First-principles data

r2SCAN predicts that As1 Cs2 In1 Te1 (Ima2, #46) has an average volume per atom of 44.1 Å³/atom. r²SCAN+U gives Na2 O9 Pb4 V2 (C2, #5) an average volume per atom of 17.7 Å³/atom. r2SCAN gives Li1 Mn5 O8 (I-4m2, #119) an average volume per atom of 10.4 Å³/atom. Experimentally, As2 O5 (P212121) has a volume of 12.07 Å³/atom (diffraction). r²SCAN+U predicts that As2 O5 (I213, #199) has an average volume per atom of 21.5 Å³/atom. r2SCAN predicts that Co1 Si1 W1 (P4122, #91) has an average volume per atom of 12.1 Å³/atom. HSEsol gives As2 K2 Li1 Sc1 (Ibam, #72) an average volume per atom of 26.6 Å³/atom. r²SCAN+U gives Ag1 F7 Mn1 Rb1 (P-31c, #163) an average volume per atom of 13.8 Å³/atom. r2SCAN gives Cd4 Mg3 Pb5 (P4/mmm, #123) an average volume per atom of 25.4 Å³/atom. When Bi4S3 (R-3m) is measured, the volume is 27.83 Å³/atom (diffraction). r²SCAN+rVV10 gives ikunolite (Bi4S3) an average volume per atom of 28.5 Å³/atom. r²SCAN+U gives RuVO5 (Cmc21) an average volume per atom of 14.9 Å³/atom. Measurements on Eu2 O4 Si1 (Pnma) find a volume of 14.10 Å³/atom (diffraction). r2SCAN predicts that Eu2 O4 Si1 (Fddd, #70) has an average volume per atom of 14.9 Å³/atom. PBE predicts that Co5 Ga9 Ru6 (R-3m, #166) has an average volume per atom of 13.1 Å³/atom.